Q: What does SOGGA give for a ZrTa2Si2(1 0 0) slab (P4/mbm, tetragonal) (thickness t = 10.3 Å)?
A: The work function is 4.3 eV.

Task: estimate the PBEsol+DMFT result for Co3B (Pnma, orthorhombic).
Answer: largest lasting moment of a d shell in the paramagnet 0.532 μB, largest instantaneous moment of a d shell 1.527 μB and mass enhancement of the quasiparticles 1.869

Task: estimate the PBEsol result for the (0001) surface of Ca3Sn (P63/mmc) (11.1 Å film).
Answer: calculated band gap 0.0 eV

Task: estimate the HSE06 result for a Sc2PAs(11-20) slab (R-3m, rhombohedral) (thickness t = 9.4 Å).
Answer: work function 4.3 eV

Task: estimate the HSE06 result for a PtGeTe(0 1 0) slab (Pca21, orthorhombic) (thickness t = 18.9 Å).
Answer: electron affinity 5.0 eV

Task: estimate the RS-DDH result for Cs3AuO (P63/mmc, hexagonal).
Answer: calculated band gap 2.9 eV

Task: estimate the N12-SX result for the (0 1 0) face of durangite (NaAlAsO4F) (thickness t = 8.5 Å).
Answer: ionization potential 5.2 eV

Q: What does PBEsol+DMFT give for aluminum at the iron position (Al_Fe) in CaMnFeSi2 (I-4m2, tetragonal) (1 of 5 replaced)?
A: The largest lasting moment of a d shell in the paramagnet is 2.500 μB and the largest instantaneous moment of a d shell is 2.931 μB.

Q: What does LDA give for a neutral vacancy on the cadmium sublattice (V_Cd) (site 2 of 8) in Cd2SSe (R3m, rhombohedral) (cell size N_atoms = 48) (remark: doubtful)?
A: The net spin moment of the cell is 0.213 μB and the largest spin moment on one atom is 0.055 μB.

Task: estimate the PBEsol result for the neutral oxygen self-interstitial (O_i) in Ba2CuO2F2 (I4/mmm, tetragonal) (cell size N_atoms = 35).
Answer: density of states within about 0.4 eV of the Fermi level 0.206 states/eV per atom

Q: What does PBEsol give for the neutral oxygen interstitial (O_i) in Au5Ag (Amm2, orthorhombic) (cell size N_atoms = 36)?
A: The density of states within about 0.4 eV of the Fermi level is 0.305 states/eV per atom.

Q: What does r2SCAN give for ReO3-type WO3?
A: The lattice constant a is 3.796 Å.
Experimentally, WO3 (Pm-3m) has a = 3.772 Å (powder).